Simulation summary

| compound | symmetry | case | expt. | method | remark | result |
|---|---|---|---|---|---|---|
| Ga2N4ZnZr | Pc | - | - | r²SCAN | - | density 5.87 g/cm³; cohesive energy 4.82 eV/atom |
| AlAsTeZn | R3m | - | - | r²SCAN+rVV10 | - | shear modulus 34 GPa; Young's modulus 86 GPa |
| Ni2Rh3Y5 | R-3m | - | - | r²SCAN | - | density 7.33 g/cm³; energy above competing phases 29 meV/atom; cohesive energy 5.26 eV/atom; states at Fermi level 0.51 per eV per atom |
| Al2N7Zr5 | P3m1 | - | - | r²SCAN | - | energy of formation -1.73 eV/atom |
| In3O2 | I4/mmm | - | - | GGA-PBEsol | - | volume 18.0 Å³/atom |
| B31 rhodium germanide | - | - | - | r²SCAN | - | shear modulus 66 GPa; Young's modulus 175 GPa |
| As2Mg9MnO16 | R-3m | - | - | r²SCAN+U+rVV10 | - | largest atomic moment 2.64 μB; magnetisation 0.00 T; lead of parallel spins over the best other order -1 meV per magnetic atom |
| AlGa3N4 | I-42m | - | - | r²SCAN | - | bulk modulus 200 GPa |
| Sb6Sn5 | P4/nmm | - | - | r²SCAN | - | net moment 0.00 μB/atom |
| Ca2O7SiTe | Imma | - | - | HSE | - | energy of formation -2.35 eV/atom |
| nickel metavanadate | P21/c | - | NiV2O6 (P-1): volume 10.88 Å³/atom (diffraction) | r²SCAN | - | volume 10.1 Å³/atom |
| Li5Pd4Pt | P4/m | - | - | r²SCAN | - | net moment 0.00 μB/atom |
| Ga3IrLi3NbPt2Zr2 | Imm2 | - | - | r²SCAN | - | net moment 0.00 μB/atom |
| AsGeSi2 | P-3m1 | - | - | r²SCAN+D4 | - | density 3.83 g/cm³; energy above competing phases 41 meV/atom |
| MoZr4 | P-1 | - | - | r²SCAN | - | ratio of the second-greatest to the greatest of the three principal plasma energies 0.93; share of sunlight that a flat surface absorbs 36 %; transmittance of daylight through a film 10 nm thick 23 %; plasmonic quality −ε1/ε2 at 633 nm 0.19; reflectance at 633 nm 58 %; contrast of the reflectance between polarisations at 633 nm 6 points |
| Ag2MgSiTe4 | I-42m | - | - | r²SCAN | - | energy of formation -0.33 eV/atom |
| Ti5O9 | P-1 | - | - | r²SCAN+U | - | net moment 0.00 μB/atom |
| double perovskite Cl6Cs2InSb (100) surface | - | - | - | r²SCAN+rVV10 | - | surface energy 0.17 J/m2 |
| AcNbO6Zr | C2/m | - | - | PBE0 | - | energy of formation -3.36 eV/atom |
| CrF6LiTl2 | R-3m | - | - | r²SCAN | - | density 6.80 g/cm³; energy above competing phases -17 meV/atom; cohesive energy 4.14 eV/atom |
| MgCdSb4 | C2 | - | - | strained cells' levels (r²SCAN, without spin-orbit coupling) | - | electrons' deformation potential 2.1 eV |
| GeSbSe | Cmm2 | - | - | r²SCAN+rVV10 | - | net moment 0.00 μB/atom |
| BaGeSn | P3m1 | - | - | r²SCAN | - | net moment 0.00 μB/atom |
| NiPd4O5 | Ama2 | - | - | r²SCAN+U | - | shear modulus 42 GPa; Young's modulus 116 GPa |
| Al2Ba3O8Th | P21 | - | - | GGA-PBEsol | - | net moment 0.00 μB/atom |
| O6Sn2Zr | P42/mnm | temperature: 300 | - | r²SCAN | - | lattice thermal conductivity in its best direction at 300 K by the Boltzmann equation in r2SCAN 29.62 W/(m K); mean lattice thermal conductivity with one isotope of each element at 300 K by the Boltzmann equation in r2SCAN 26.01 W/(m K); share of the heat-carrying phonons' scattering that is by four-phonon collisions at 300 K by the Boltzmann equation in r2SCAN 3.7 %; free path beyond which half of the heat is carried at 300 K by the Boltzmann equation in r2SCAN 79.4 nm; lattice thermal conductivity along a at 300 K by the Boltzmann equation in r2SCAN 22.77 W/(m K); lattice thermal conductivity along b at 300 K by the Boltzmann equation in r2SCAN 22.77 W/(m K) |
| silicon dioxide (110) surface | P-4 | - | SiO2 (phase not stated): mean surface energy 0.307 J/m² (silica) | GGA-PBEsol | - | surface energy 0.99 J/m2 |
| RuSe8Ta3 | Imm2 | - | - | vdW-DF3-opt2 | - | energy of formation -0.71 eV/atom |
| Ga10Pt3Ru3 | P-4n2 | - | - | Meep, on r²SCAN | - | wire-grid extinction ratio at 365 nm 42.1 dB; wire-grid transmittance at 365 nm 62 % |
| CaGa8Sr2 | Immm | wavelength: 633, thickness: 10 | - | r²SCAN | - | yellowness b* 3; chroma C* 3; share of sunlight that a flat surface absorbs 44 %; transmittance of daylight through a film 10 nm thick 21 %; width of the hyperbolic range of photon energy 0.00 eV; contrast of the reflectance between polarisations at 633 nm 5 points |
| AuInO2 | R-3m | - | - | r²SCAN+rVV10 | - | density 9.80 g/cm³; energy above competing phases 38 meV/atom; cohesive energy 4.24 eV/atom |
| As4Th3 | Pnma | - | As4Th3 (I-43d): thermal conductivity 5.44 W/(m K) | r²SCAN | without scattering by electrons; metallic, and in good metals electrons carry most of the heat; the lattice part leaves out scattering by electrons, so may be too high | lattice thermal conductivity along a at 300 K by the Boltzmann equation in r2SCAN 1.15 W/(m K); lattice thermal conductivity along b at 300 K by the Boltzmann equation in r2SCAN 2.35 W/(m K); lattice thermal conductivity along c at 300 K by the Boltzmann equation in r2SCAN 1.13 W/(m K); mean lattice thermal conductivity with one isotope of each element at 300 K by the Boltzmann equation in r2SCAN 1.54 W/(m K); lattice thermal conductivity in its best direction at 300 K by the Boltzmann equation in r2SCAN 2.35 W/(m K) |